{"formula": "barium monosilicide (BaSi)", "sg": "Cmcm", "xc": "HISS", "volume [Å³ per atom]": 31.3, "experiment": "volume 30.97 Å³/atom (diffraction)"}